{"formula": "thallium manganese cobalt bromide Tl2MnCoBr6", "sg": "P-3m1", "case": "(0001)-plane biaxial strain: +1.5%", "xc": "DFT-PBE", "remark": "doubtful", "spin polarisation near the Fermi level [%]": -65.56}
{"formula": "MoReS2Te2", "sg": "Imm2", "case": "(001)-plane biaxial strain: -1.5%", "xc": "DFT-PBE", "longest distance from S to its first shell of neighbours [Å]": 2.362, "strain normal to the (001) plane [%]": 1.581}
{"formula": "indium gallium telluride InGaTe2", "sg": "P-6m2", "case": "(0001)-plane biaxial strain: +1.6%", "xc": "PBEsol+D3", "calculated band gap [eV]": 0.00}
{"formula": "Si4Ge3Sn", "sg": "R3m", "xc": "SCAN", "remark": "doubtful: it includes the strain energy of another functional's geometry", "energy of formation [eV per atom]": 0.10}
{"formula": "manganese indium aluminum boride Mn4InAlB4", "sg": "Cmmm", "case": "treated as non-magnetic", "xc": "AM05", "remark": "doubtful: it includes the strain energy of another functional's geometry", "energy relative to the ferromagnetic start [meV per Mn atom]": 0.05}
{"formula": "gadolinium oxide", "sg": "P-3m1", "case": "lattice parameters set to La2O3 values", "measured": "unstrained Gd2O3 (Ia-3): band gap = 5.4 eV (at an unstated temperature)", "xc": "DFT-PBEsol", "calculated band gap [eV]": 2.59}
{"formula": "TaSbO5", "sg": "P2/m", "case": "(001) biaxial strain, ε∥ = +2.4%, ε⊥ = 0", "xc": "DFT-PBEsol", "remark": "doubtful: the gap is so narrow that the bands may be inverted", "hole mass (harmonic mean over directions) [m_e]": 1.704}
{"formula": "sodium manganese iron fluoride NaMnFeF6", "sg": "P321", "measured": "a = 9.041, c = 5.004 Å (295 K)", "xc": "PBE+U", "lattice constant a [Å]": 9.190, "lattice constant c [Å]": 5.080}
{"formula": "Al4PAs3", "sg": "Amm2", "xc": "DFT-PBEsol", "mean electron mass [electron masses]": 0.30}
{"formula": "sodium orthovanadate", "sg": "I-42m", "case": "(001)-plane biaxial strain: +2.4%", "xc": "DFT (r2SCAN)", "energy relative to the unstrained cell [meV/atom]": 2.528, "mean in-plane stress, positive in tension [GPa]": 1.087}
{"formula": "zirconium tantalum silicide ZrTa2Si6", "sg": "C222", "case": "(010)-plane biaxial strain: -0.8%", "xc": "LAK", "density of states within about 0.2 eV of the Fermi level [states/eV per atom]": 0.200}
{"formula": "Fe3PtPdNi", "sg": "Amm2", "xc": "DFT-PBE", "energy of formation [eV per atom]": -0.10}